At the EAM (force field) level, intermetallic CoNiCu (No. 8) (-2% [010] uniaxial strain) shows a volume of 11 Å³ per atom.
At the WC level, CuAu-ordered GaAlN2 (P-4m2) (+1.5% shear strain between [110] and [001]) shows an energy relative to the unstrained cell of 1.236 meV/atom and a shear stress of 2.381 GPa.
At the DFT-PBE level, a sheet of InGaSe2 (-1.5% biaxial strain in its plane) (remark: doubtful) shows an ionization energy of 6.1 eV.
At the DFT-PBEsol level, ZrSiC2 (P63mc) shows a volume of 13 Å³ per atom.
At the DFT (LDA) level, La3FeAl2O9 (P4/mmm) (-3% biaxial strain in the (001) plane) (remark: doubtful) shows a largest spin moment on one atom of 2.167 μB.
At the MACE-MPA-0 (machine-learned potential) level, intermetallic RuFe5Pt2 (No. 65) (strained +0.75% in shear between [100] and [010]) shows an energy relative to the unstrained cell of 0.267 meV/atom and a shear stress of 0.858 GPa.
At the PET-OMat-S (machine-learned potential) level, the lanthanum chromium germanide LaCrGe3 (No. 194) (-1.5% isotropic strain within the (11-20) plane) shows a volume of 19 Å³ per atom. Experiment gives unstrained LaCrGe3 (P63/mmc) a volume of 19.20 Å³/atom (295 K, diffraction).
At the HSEsol level, CoNi3O4 (Cmmm) shows a largest spin moment on one atom of 2.630 μB.
According to vdW-DF-C09, RbNbO3 (Pm-3m) has an electron effective mass of 0.37 electron masses.
According to SevenNet-l3i5 (machine-learned potential), Pb2ZrTiO6 (P4mm) (+2.4% biaxial strain in the (001) plane) has a volume of 14 Å³ per atom.
According to DFT (LDA), Fe (No. 225) (remark: doubtful) has a density of states within about 0.2 eV of the Fermi level of 1.564 states/eV per atom, a mean Fermi velocity of 3.860 10⁵ m/s, a shear modulus (Hill average) of 205.8 GPa, a Young's modulus (Hill average) of 515.4 GPa, an elastic constant C11 of 517.2 GPa and an elastic constant C12 of 261.1 GPa. In the lab, Fe (alpha, bcc, Im-3m) shows a shear modulus of 80.26 GPa. In the lab, Fe (bcc) shows a Young's modulus of 205 GPa (polycrystal, randomly oriented grains).
At the DFT-r2SCAN level, the tantalum niobium nitride TaNb4N5 (No. 38) (+1.6% biaxial strain parallel to (001), zero out-of-plane strain) shows a mean distance to the nearest neighbour of 2.244 Å, a shortest distance from N to its first shell of neighbours of 2.224 Å and a longest distance from N to its first shell of neighbours of 2.268 Å.
According to HSE06@PBE, SiO2 (No. 5) (at a pressure of 2.5 GPa) has a calculated smallest direct gap of 7.620 eV. As measured, SiO2 (P42/mnm) at ambient pressure has an optical gap of 8.75 eV (single crystal, 290 K, optical absorption threshold).
At the PBE+U level, SMoO6 (No. 123) (at a pressure of 5 GPa) shows a density of states within about 0.2 eV of the Fermi level of 0.385 states/eV per atom.
At the DFT-PBEsol level, intermetallic PtInAl (No. 216) shows an elastic constant C44 of 28.74 GPa, a Poisson's ratio (Hill average) of 0.392, a longitudinal speed of sound in a polycrystal of 4.115 km/s, a transverse speed of sound in a polycrystal of 1.736 km/s and an elastic Debye temperature of 217.3 K.
At the PET-OMat-S (machine-learned potential) level, the lithium copper manganese oxide LiCuMn2O4 (No. 2) (-3.6% isotropic strain within the (001) plane) (remark: doubtful: the cells may differ in a second way, such as a distortion that only some of them made, so their differences needn't come from the stated change) shows an energy relative to the unstrained cell of 22.98 meV/atom and a mean in-plane stress, positive in tension of -8.073 GPa.